At the PBEsol level, YZrIn2 (Fm-3m) shows a computed bandgap energy of 0.00 eV. According to PBEsol0, Cs3KAu2AsP (Pm) has a computed bandgap energy of 2.04 eV. According to HSE06, B5N2PAs2 (Cm) has a computed bandgap energy of 1.43 eV. According to HSE06, tetragonal In₄Sn₂TeS (I4̄, tetragonal) (lattice fixed to that of Ga₄Sn₂TeS) has a computed bandgap energy of 1.06 eV. At the HSE06 level, monoclinic Na₂CaHfTe₄ (P2/m, monoclinic) (at 2 GPa) shows a computed bandgap energy of 0.77 eV. At the PBEsol level, Ni₃In₂Se₂ shandite (ε_biax = -0.75% in the (112̄0) plane) shows a computed bandgap energy of 0.00 eV. According to WC, tetragonal germanium dioxide (+1% uniaxial strain parallel to [110]) has a computed bandgap energy of 1.67 eV. In the lab, unstrained GeO2 (rutile, P42/mnm) shows a band gap of 4.68 eV (10 K, optical absorption). According to HISS, rhombohedral CdScSe₂ (R3̄m, rhombohedral) has a computed bandgap energy of 0.00 eV. According to HSE06, tetragonal MgZn₂SSe₂ (I4̄m2, tetragonal) has a computed bandgap energy of 2.98 eV. According to HSE06, trigonal Ni₂Ga₂Sn (P3̄m1, trigonal) (ε_biax = -4.5% in the (0001) plane) has a computed bandgap energy of 0.00 eV. According to evGW0@PBEsol, monoclinic YAuSe₂ (C2/m, monoclinic) has a computed bandgap energy of 2.59 eV. At the HISS level, cubic AgSn₂ (Fm3̄m, cubic) shows a computed bandgap energy of 0.00 eV. According to GW (G0W0@HSE06), trigonal Zn₆S₄SeTe (P3m1, trigonal) has a computed bandgap energy of 1.68 eV. At the HSE06 level, scheelite-type calcium molybdate (ε_biax = -2% in the (001) plane) shows a computed bandgap energy of 4.90 eV. When unstrained CaMoO4 (I41/a) is measured, the band gap is 3.87 eV (powder, optical band gap). At the HSE06 level, hexagonal Ti₆AlSiC₄ (P6̄m2, hexagonal) shows a computed bandgap energy of 0.00 eV. According to HISS, orthorhombic Ga₃BNAs₃ (Pmm2, orthorhombic) has a computed bandgap energy of 0.55 eV. According to evGW0@r²SCAN, monoclinic magnesium metavanadate (C2/m, monoclinic) (-2.4% uniaxial strain parallel to [100]) (remark: doubtful: a label or description may not fit the structure that was computed) has a computed bandgap energy of 5.46 eV. According to PBEsol, cubic CaMgAgY (F4̄3m, cubic) (uniaxial ε_[110] = +3.6%, ε_⊥ = 0) has a computed bandgap energy of 0.00 eV. At the mTASK level, orthorhombic chlorine (Cmce, orthorhombic) (at 4 GPa) shows a computed bandgap energy of 3.79 eV. According to rev-vdW-DF2, Sn2Ge2Se2STe (Pm) has a computed bandgap energy of 0.55 eV. At the HSE06 level, monoclinic Sr₂AgCuS₄ (C2/m, monoclinic) shows a computed bandgap energy of 0.86 eV. At the PBEsol level, Li2TlRhO4 (P2/m) shows a computed bandgap energy of 0.66 eV. At the mTASK level, trigonal Cd₂OS (P3m1, trigonal) (at 1 GPa) shows a computed bandgap energy of 0.93 eV. At the HSE06 level, Hf4N (Pm-3m) (-2.25% uniaxial strain along [001], other dimensions held) shows a computed bandgap energy of 0.00 eV. According to optB88-vdW, monoclinic GaAl₅Sb₅As (Cm, monoclinic) has a computed bandgap energy of 0.79 eV. At the M05-2X level, MgHgSi2P4 (I-4) shows a computed bandgap energy of 4.03 eV. At the HSE06 level, orthorhombic potassium cuprate(III) (Cmcm, orthorhombic) shows a computed bandgap energy of 2.95 eV. At the HSE06 level, monoclinic Sb₂Te₂Se (P2₁/m, monoclinic) shows a computed bandgap energy of 0.51 eV. Experimentally, Sb2Te2Se (alloy, R-3m) has a band gap of 0.42 eV (98 K, FTIR). At the HSE06 level, hexagonal Pd₂Ge shows a computed bandgap energy of 0.00 eV. According to HSE06, orthorhombic ZnHfO₃ (Amm2, orthorhombic) has a computed bandgap energy of 4.05 eV. At the r²SCAN level, monoclinic Y₅InN₆ (P2/m, monoclinic) (under biaxial strain of +2.4% in the (010) plane, other dimensions fixed) shows a computed bandgap energy of 1.05 eV. At the LDA level, tetragonal SrCu₂GeSi (I4mm, tetragonal) (lattice fixed to that of SrAg₂GeSi) shows a computed bandgap energy of 0.00 eV.